1. Fe$_{3}$Co$_{2}$Mn [P$\bar{3}$m1], biaxially strained by +2% in the (10$\bar{1}$0) plane: MEAM (force field) V/N 12.0 A^3/atom
2. Zr$_{3}$Ti$_{3}$MoN$_{7}$ [Cm]: MACE-MPA-0 (machine-learned potential) V/N 10.9 A^3/atom
3. SbTaSe$_{4}$ [Cmmm]: PBEsol V/N 26.3 A^3/atom
4. TiZrCN [R3m]: r2SCAN V/N 11.2 A^3/atom
5. TaNb$_{4}$N$_{5}$ [R$\bar{3}$m], pressure: 8 GPa: PBEsol V/N 10.3 A^3/atom
6. Ni2In-type Cu$_{2}$In: PW91 V/N 15.5 A^3/atom
7. AgGa4 [P-6m2]: PBEsol V/N 17.3 A^3/atom
8. Mo$_{4}$Hf$_{4}$CN$_{7}$ [Amm2], pressure: 5 GPa: SevenNet-l3i5 (machine-learned potential) V/N 11.1 A^3/atom
9. face-centered cubic Ru: PBE V/N 13.8 A^3/atom; vs experiment: Ru (P63/mmc): volume = 13.55 Å³/atom (diffraction)
10. Cd3ZnTe2Se2 [Amm2], -2.4% uniaxial strain along [001]: PET-OMAD-S+D3(BJ) (machine-learned potential) V/N 28.4 A^3/atom
11. Ge$_{7}$C [Cm]: GFN1-xTB (tight binding) V/N 21.2 A^3/atom
12. YSn$_{2}$ [Cmce]: PBEsol V/N 25.9 A^3/atom